Computed values

Experiment gives HgCdSBr (orthorhombic) a band gap of 2.41 eV.
Task: estimate the r2SCAN+rVV10 result for HgCdSBr (space group Cmmm).
Answer: calculated band gap E_g 0.0 eV

Task: estimate the r2SCAN+D4 result for Al3Ni2Ce (space group P6/mmm).
Answer: longitudinal sound velocity 6.16 km s⁻¹, transverse elastic wave velocity 3.68 km s⁻¹ and T_Debye 481 K

Q: What does r²SCAN give for Hg3Tl2Se4 (space group C2/c)?
A: The unit cell dimension a is 12.269 angstrom, the b-axis lattice constant is 6.964 angstrom, the lattice parameter c is 13.664 angstrom and the lattice parameter β is 115.64 °.

Experimentally, YPO4 (I41/amd) has an optical gap of 8.55 eV (powder, 7 K, exciton peak in VUV luminescence excitation spectrum).
Task: estimate the optB86b-vdW result for tetragonal yttrium phosphate.
Answer: calculated band gap E_g 6.0 eV